{"formula": "HgZn3STe3", "sg": "R3m", "xc": "LDA", "average volume per atom [A^3/atom]": 26.4}
{"formula": "rock-salt SrSe", "sg": "Fm-3m", "experiment": "volume = 30.23 Å³/atom (diffraction)", "xc": "PBEsol", "average volume per atom [A^3/atom]": 29.7}
{"formula": "Sr2ZrTiO6", "sg": "C2/m", "xc": "MACE-MPA-0+D3(BJ) (machine-learned potential)", "average volume per atom [A^3/atom]": 13.1}
{"formula": "Ti3Zn2Ga", "sg": "P4/mmm", "case": "+1.5% (001) biaxial strain", "xc": "HSE06", "average volume per atom [A^3/atom]": 15.6}
{"formula": "Al2BiSbTe4", "sg": "P2/m", "xc": "r2SCAN", "average volume per atom [A^3/atom]": 28.2}
{"formula": "tetragonal lead(II) titanate", "sg": "P4mm", "case": "uniaxial strain ∥ [100]: -2%", "experiment": "unstrained PbTiO3 (P4mm): volume = 12.66 Å³/atom (90 K, diffraction)", "xc": "PET-OMAD-S (machine-learned potential)", "average volume per atom [A^3/atom]": 12.8}
{"formula": "Cu3Au-type TiPt3", "case": "pressurized to 4 GPa", "experiment": "TiPt3 (Pm-3m) at ambient pressure: volume = 14.80 Å³/atom (diffraction)", "xc": "HISS+SOC", "average volume per atom [A^3/atom]": 14.6}
{"formula": "NaCaAt3", "sg": "P6_3/mmc", "case": "pressurized to 1 GPa", "xc": "LAK", "average volume per atom [A^3/atom]": 46.2}